With BLYP, we obtain for 1T-ZrSe$_2$ (remark: it relaxed far from the starting structure; the highest of several in any direction) a zone-center LO phonon frequency of 235 cm⁻¹.

With SCAN, we obtain for wurtzite CdSe in P6$_3$mc a unit cell dimension a of 4.328 Å and a c-axis lattice parameter of 7.054 Å. When CdSe (P63mc) is measured, a = 4.298 Å (hexagonal, point group 6mm, single crystal).

Calculations on α-Li$_3$BO$_3$ with r2SCAN0 yield a V/N of 8.4 Å³ per atom. In the lab, it shows a volume of 8.74 Å³/atom (diffraction).

With r2SCAN+rVV10, corrected for spin-orbit coupling, we obtain for SiI$_4$ in Pa$\bar{3}$ a calculated band gap of 2.82 eV.